DFT results

formula  symmetry  system  method  remark  result  measured
NbZr2GeO8  Pmm2  -  GGA-PBE  -  average DOS within approximately ±0.4 eV of the Fermi level 0.203 states/eV per atom  -
monoclinic Ta2Nb4C3  C2/m, no. 12  C2/m ordering, 44% unlike pairs  r²SCAN  -  average DOS within approximately ±0.2 eV of the Fermi level 0.246 states/eV per atom; energy relative to the C2/m ordering with 50% unlike pairs -0.117 meV per atom  -
orthorhombic ZrS2 (zirconium disulphide)  Pca21, no. 29  uniaxial strain ε = -0.75% along [100]  rev-vdW-DF2  -  hole effective mass (harmonic mean over directions) 0.408 m_e  -
monoclinic LiSbSe2  Cm, no. 8  (001) biaxial strain, ε = -1.5%  DFT-LDA  -  distance from Sb to its farthest first-shell neighbor 3.168 angstrom; lattice strain perpendicular to the (001) planes 0.887 %  -
TaNb3Bi4  Pmm2  -  GGA-PBE  -  lattice parameter a 3.843 angstrom; cell parameter along the b axis 3.852 angstrom; cell parameter along the c axis 12.53 angstrom; mass density 11.60 g cm⁻³; average nearest-neighbor distance 2.884 angstrom; minimum distance from Ta to its nearest neighbors 2.883 angstrom  -
MnFe  P4/mmm  -3% biaxial strain in the (100) plane  PET-OMat-S (machine-learned potential)  -  lowest zone-center optical phonon frequency (negative if imaginary) 198.4 1/cm  -
hexagonal HfCo3C4  P63/m, no. 176  -  GGA-PBE  -  maximum spin magnetic moment on a single atom 0.000 μB  -
ZrHfO4  P4/mmm  on the lattice of ZrTiO4  GGA-PBEsol  -  hole effective mass (harmonic mean over directions) 0.699 m_e  -
BiInSe2Te  -  2D sheet  GGA-PBE  doubtful  ionisation energy 5.46 eV  -
hexagonal HfW3C2  P63/mmc, no. 194  (0001) biaxial strain, ε = -2%  GGA-PBEsol  -  lattice parameter a 2.977 angstrom; cell parameter along the c axis 20.15 angstrom; mass density 16.19 g cm⁻³; average nearest-neighbor distance 2.254 angstrom; minimum distance from Hf to its nearest neighbors 2.977 angstrom; distance from Hf to its farthest first-shell neighbor 3.050 angstrom  -
monoclinic LiGeTaO5  C2/c, no. 15  uniaxial strain ε = +1.2% along [010]  PET-OMat-S (machine-learned potential)  -  strain energy 0.864 meV per atom; uniaxial stress (+ tensile, − compressive) 1.764 GPa  -
CaCdF4  P4/mmm  +0.8% biaxial strain in the (100) plane  GGA-PBE  doubtful  lowest zone-center optical phonon frequency (negative if imaginary) 53.55 1/cm  -
monoclinic Ga5Al3P4As4  Cm, no. 8  -  GGA-PBEsol  -  lowest zone-center optical phonon frequency (negative if imaginary) 63.18 1/cm  -
orthorhombic Nb3ZrO8  Cmmm, no. 65  (010) biaxial strain, ε = +3.6%  r²SCAN  doubtful: the average over energy may be far from the value at the Fermi level itself, and can even change the other way  average DOS within approximately ±0.4 eV of the Fermi level 0.815 states/eV per atom  -
hexagonal Be5Hf  P6/mmm, no. 191  sheared by +3% between the [1-100] and [0001] axes  GGA-PBEsol  -  average DOS within approximately ±0.2 eV of the Fermi level 0.226 states/eV per atom; strain energy 4.745 meV per atom; shear component of the stress tensor 5.346 GPa  -
trigonal Cu3In2AlO6  P-3m1, no. 164  -  WC  -  theoretical min. direct gap 0.972 eV  -
CrMoO6  -  sheet  DFT-LDA  -  hole effective mass (harmonic mean over directions) 1.052 m_e  -
tetragonal ScSr2VO6  P4/mmm, no. 123  -  PET-OMat-S (machine-learned potential)  -  polycrystalline shear modulus in the Voigt-Reuss-Hill approximation 87.01 GPa; Hill-averaged Young's modulus 216.4 GPa; elastic stiffness constant C11 274.2 GPa; elastic stiffness constant C12 71.01 GPa; elastic stiffness constant C13 72.35 GPa; elastic stiffness constant C33 285.7 GPa  -
FeCoPt  C2/m  +2% biaxial strain in the (100) plane  MACE-MPA-0 (machine-learned potential)  -  average volume per atom 13.5 Å³/atom  -
trigonal TiSn2S5Se  P3m1, no. 156  at the lattice parameters of HfSn2S5Se  PBE+D3(BJ)  doubtful: the gap is so narrow that the bands may be inverted  hole effective mass (harmonic mean over directions) 0.749 m_e  -
Cd3Hg2S3Se2  R3m  -1% biaxial strain in the (0001) plane  r²SCAN  -  theoretical electronic band gap 0.19 eV  -
TaVCN  P31m  -  GGA-PBEsol  -  average DOS within approximately ±0.4 eV of the Fermi level 0.606 states/eV per atom  -
rutile germanium(IV) oxide  P42/mnm, no. 136  uniaxial strain ε = -0.8% along [100]  GGA-PBE  -  theoretical electronic band gap 1.27 eV  unstrained GeO2 (rutile, P42/mnm): band gap 4.6 eV
cubic MnZn  Pm-3m, no. 221  -  CHGNet 0.3.0 (machine-learned potential)  -  average volume per atom 14.0 Å³/atom  volume 14.47 Å³/atom (diffraction)